Calculated properties

DFT (PBE) run on PtZnO2 (P4/nmm) (remark: doubtful) finished: hole effective mass (harmonic mean over directions) = 2.771 mₑ
PBE+D3(BJ) run on Sn2S2SeTe (P3m1), neutral Se vacancy, 24-atom cell finished: average outward displacement of the defect's nearest neighbors = 0.002 angstrom, greatest distance moved by any host atom = 0.633 angstrom
HSE06@PBE run on HfO2 (P42/nmc), neutral O vacancy, 24-atom cell finished: calculated largest Eg near the Fermi energy = 3.603 eV, calculated occupied-unoccupied gap = 2.327 eV [measured: undoped HfO2 (phase not stated): band gap = 5.68 eV]
DFT (PBEsol) run on Al₂In₂N₃As (Cm), (010) surface, slab thickness = 3.5 Å finished: IP = 5.4 eV
PET-OMAD-S (machine-learned potential) run on InN (F4̄3m) finished: volume = 16 A^3/atom [measured: InN (P63mc): volume = 15.39 Å³/atom (diffraction)]
LAK run on AuCo (P4/mmm) finished: calculated band gap = 0.0 eV
WC run on NiRuHf₂ (P4/mmm) (remark: doubtful: it includes the strain energy of another functional's geometry) finished: formation energy = -0.6 eV per atom
rVV10 run on Cu₂SO₄ (Fddd), two-dimensional crystal, 1L nanosheet finished: conduction band minimum below the vacuum level = 3.6 eV
optB88-vdW run on SnZrS₂Se₂ (Pm) finished: calculated band gap = 0.0 eV
LDA (VWN) run on Al₂NiPt (Pmmm), (110) surface, slab thickness = 8.5 Å finished: calculated band gap = 0.0 eV
RPBE run on AuCoGeSi (Pmn2₁), (100) surface, slab thickness = 5.4 Å finished: vacuum work function = 4.2 eV
DFT (r2SCAN) run on Ta₂O₅ (Cmmm), nitrogen on the oxygen site (NO) (site 3 of 3), 1 of 20 replaced finished: calculated largest Eg near the Fermi energy = 1.690 eV, calculated occupied-unoccupied gap = 1.690 eV [measured: undoped Ta2O5 (phase not stated): band gap = 4.2 eV (300 K)]
HSE06@PBE run on PtK₂F₆ (P3̄m1), (101̄0) surface, slab thickness = 5.1 Å finished: conduction band minimum below the vacuum level = 2.6 eV
PBE+D3(BJ) run on 3R-MoS₂ (R3m), two-dimensional crystal, thickness of 2 layers finished: average nearest-neighbor distance ⟨dNN⟩ = 2.400 angstrom, z_max − z_min of the atomic positions = 9.153 angstrom, mean interlayer d-spacing = 6.020 angstrom
DFT (PBEsol) run on MoTi (Cmmm), (010) surface, slab thickness = 13.9 Å finished: surface energy = 2.4 J/m2
PW91 run on α-CaH₂, lanthanum on the calcium site (LaCa), 1 of 8 replaced (remark: doubtful: the moment doesn't fit the electron count, so bands are partly filled on this k-mesh) finished: total spin magnetic moment of the cell = 0.553 μB, largest local spin magnetic moment μ_spin = 0.092 μB
r2SCAN+D3(BJ) run on Ge₄Si₃C₃ (Cm), aluminum on the germanium site (AlGe) (site 3 of 4), 1 of 12 replaced finished: electronic DOS in a window of about ±0.4 eV centered on the Fermi energy = 0.179 states/eV per atom
PET-OMat-S (machine-learned potential) run on SnPb₂SeTe₂ (P3̄m1) finished: formation energy = -0.4 eV per atom
DFT (r2SCAN) run on PtPd₃GeSi₃ (Pm) (remark: doubtful: it includes the strain energy of another functional's geometry) finished: mixing enthalpy with respect to Pm Pt₄GeSi₃ and Pm Pd₄GeSi₃ = -8.796 meV/atom
DFT (PBEsol) run on GeSi₃O₈ (Cmmm), neutral silicon monovacancy (VSi) (site 1 of 2), supercell size: 24 atoms (remark: doubtful: the moment doesn't fit the electron count, so bands are partly filled on this k-mesh) finished: total spin magnetic moment of the cell = 3.657 μB, largest local spin magnetic moment μ_spin = 0.444 μB
PBEsol0 run on ZnCdO₂ (P3m1), (112̄0) surface, slab thickness = 13.5 Å finished: calculated band gap = 2.6 eV
DFT (r2SCAN) run on LuS (P6₃/mmc), (101̄0) surface, slab thickness = 9.4 Å finished: surface energy = 0.9 J/m2
DFT (PBE) run on Ni₂Mn (I4/mmm), (110) surface, slab thickness = 5.6 Å finished: net spin moment = 1.7 μ_B/atom
DFT (r2SCAN) run on Nb₁₃Ta₂C₆N₉ (Cm), closely spaced impurity pair finished: electronic DOS in a window of about ±0.4 eV centered on the Fermi energy = 0.430 states/eV per atom, pair interaction energy (negative = attractive) = -0.003 eV
PET-OMat-S (machine-learned potential) run on ScGe2SbTe5 (P3m1), neutral Ge-on-Te antisite (next to 3 Sc), 36-atom cell, from the pure elements (remark: doubtful: it includes the strain energy of another functional's geometry) finished: formation energy E_f = 2.6 eV
DFT (PBE) run on AlGa₂As₃ (P3m1), (112̄0) surface, slab thickness = 8.1 Å finished: conduction band minimum below the vacuum level = 4.0 eV
PET-MAD-S 1.6 (machine-learned potential) run on ThCu2 (P6/mmm) finished: formation energy = -0.2 eV per atom
DFT (r2SCAN) run on ZnCdMg₂O₄ (Pmm2), neutral zinc monovacancy (VZn), 32-atom supercell, elemental reference states finished: formation energy E_f = 4.5 eV
DFT (PBE) run on CuY, (110)-oriented film, thickness of about 7 Å, with substitution of the outermost Y by Gd finished: largest local spin magnetic moment μ_spin = 6.851 μB
DFT (LDA) run on Al₂GaN₃ (Cmc2₁), sulfur on the nitrogen site (SN) (next to 2 Al and 2 Ga), 1 of 18 replaced finished: calculated largest Eg near the Fermi energy = 3.135 eV, calculated occupied-unoccupied gap = 0.000 eV [measured: Al2GaN3 (alloy, P63mc): band gap = 4.87 eV (film, optical transmittance and reflectance)]
DFT (PBE) run on ZrMoN2 (P-6m2) finished: volume = 13 A^3/atom
DFT (r2SCAN) run on Nb₃HfC₂N₂ (P6̄m2), oxygen on the nitrogen site (ON), 1 of 8 replaced finished: ΔE_sub = -1.6 eV